Calculated properties

HSE06 hybrid DFT gives InLiO (P-42m, tetragonal) a calculated band gap of 0.0 eV.
SevenNet-0 (machine-learned potential) gives ZrCo6Ge3Si3 (P-6m2, hexagonal) (biaxially strained by +2.4% in the (0001) plane) an energy relative to the unstrained cell of 12.77 meV/atom and a mean in-plane stress, positive in tension of 6.293 GPa.
DFT (PBEsol) predicts that CdMg3S3Te (P3m1, trigonal) (+2% biaxial (0001) strain at constant perpendicular cell length) has a calculated smallest direct gap of 0.909 eV.
GFN1-xTB (tight binding) predicts that ordered AlSb0.25P0.75 (P-43m, cubic) (+2% [001] uniaxial strain) has an energy relative to the unstrained cell of 1.637 meV/atom and a uniaxial stress, positive in tension of 1.224 GPa.
MACE-MPA-0 (machine-learned potential) gives Hf2CrN3 (C2/m, monoclinic) (ordered, space group C2/m) a shear modulus (Hill average) of 87.79 GPa, a Young's modulus (Hill average) of 230.8 GPa, a highest zone-centre vibration of the computed cell of 525.1 cm⁻¹, an energy relative to the C2/c order of 22.99 meV/atom, a Poisson's ratio (Hill average) of 0.314 and a longitudinal speed of sound in a polycrystal of 5.269 km/s.
DFT (PBEsol) gives silver antimony sulfide (Pmmm, orthorhombic) (biaxially strained by +0.8% in the (001) plane) a volume of 24 Å³ per atom. Experimentally, unstrained AgSbS2 (C2/c) has a volume of 23.17 Å³/atom (diffraction).
MACE-MPA-0+D3(BJ) (machine-learned potential) gives PbHgTe2 (R3m, rhombohedral) (biaxially strained by +2.4% in the (0001) plane) a volume of 37 Å³ per atom.
PBE+U predicts that Sr4Mn2V2O9 (Fmmm, orthorhombic) has a calculated gap between filled and empty bands at the mesh's k-points, which can be wider than the band gap (0 if under 0.1 eV) of 0.00 eV.
rev-vdW-DF2 predicts that WVS2Se2 (P-6m2, hexagonal) has a density of 6.676 g/cm³, a mean distance to the nearest neighbour of 2.450 Å, a lattice constant a of 3.229 Å, a lattice constant c of 12.58 Å and a mean distance from the W site to its 6 nearest neighbours of 2.429 Å.
DFT (PBEsol) gives Cs2HgGeCl6 (Amm2, orthorhombic) (+0.75% [001] uniaxial strain) a longest distance from Cl to its first shell of neighbours of 2.662 Å and a mean transverse strain of -0.203 %.
DFT (PBEsol) predicts that PdNi6Al (P4/mmm, tetragonal) (+1.6% biaxial (001) strain at constant perpendicular cell length) has a mean distance to the nearest neighbour of 2.512 Å, a shortest distance from Pd to its first shell of neighbours of 2.559 Å and a longest distance from Pd to its first shell of neighbours of 2.563 Å.
DFT (PBEsol) predicts that Cu2SiO4 (I41/amd) has a net magnetic moment of 0.3 μB per atom.